[DD-PBE0] NaRb2TlBr6 (sodium rubidium thallium bromide) (No. 148), in the unit cell of NaRb2TlCl6: calculated band gap = 3.4 eV
[PBEsol] Co-Sn compound CoSn2 (No. 140): phonon-limited resistivity at 300 K = 13 μΩ cm
[HSE06] MgSn2 (R-3m): density of states within about 0.2 eV of the Fermi level = 0.270 states/eV per atom, mean Fermi velocity = 9.009 10⁵ m/s
[r²SCAN+SOC] CsCoO2 (cesium cobalt oxide) (No. 129) (remark: not the ground state): largest spin moment on one atom = 2.946 μB, largest orbital moment on one atom, in size = 0.078 μB; vs lab value: CsCoO2 (Cmce): ordered moment = 2.628 μB (for Co, 300 K, neutron powder diffraction)
[r²SCAN] Ga2PN (P4/mmm), +1.2% biaxial strain in the (001) plane (remark: without LO-TO splitting): highest zone-center phonon frequency = 412 cm-1
[r²SCAN+D3(BJ)] rhombohedral ZnIn2S4 (No. 160), biaxially strained by +1.5% in the (0001) plane, cell otherwise fixed (remark: without LO-TO splitting): highest zone-center phonon frequency = 366 cm-1
[r²SCANh] InGaN2 (indium gallium nitride) (No. 156), uniaxial strain ε = -2% along [0001]: calculated smallest direct gap = 1.472 eV, energy relative to the unstrained cell = 4.691 meV/atom, uniaxial stress, positive in tension = -5.533 GPa; vs lab value: In0.5Ga0.5N (alloy, wurtzite, P63mc): band gap = 1.75 eV (film, 295 K, optical absorption)
[CAM-B3LYP] InN (indium nitride), +1.5% shear, axes [1-100] and [0001]: energy relative to the unstrained cell = 0.748 meV/atom, shear stress = 1.014 GPa
[MACE-MPA-0+D3(BJ) (machine-learned potential)] CdSnSiO5 (No. 15), uniaxial strain ε = -0.8% along [001]: volume = 12 Å³/atom
[r²SCAN] Mg2Cd3S5 (magnesium cadmium sulfide) (No. 160), -0.75% (0001) biaxial strain: volume = 24 Å³/atom
[PBEsol] brownmillerite Ba2In2O5 (remark: without LO-TO splitting): highest zone-center phonon frequency = 627 cm-1
[MACE-MPA-0 (machine-learned potential)] LaZnGe3 (I-4m2) (remark: doubtful: it relaxed to a cell whose proportions differ from the given one's by over 8%): volume = 22 Å³/atom
[r²SCAN] Au-Ag compound AuAg5 (No. 123): phonon-limited resistivity at 300 K = 2 μΩ cm
[PBEsol] TaZr3C2N2 (No. 187), in the unit cell of TaNb3C2N2: phonon-limited resistivity at 300 K = 23 μΩ cm
[PBEsol] NbS (niobium sulfide) (No. 187), biaxially strained by +2% in the (10-10) plane, cell otherwise fixed (remark: without LO-TO splitting): highest zone-center phonon frequency = 341 cm-1
[r²SCAN+SOC] HfZr4MoN6 (P3m1): density of states within about 0.4 eV of the Fermi level = 0.394 states/eV per atom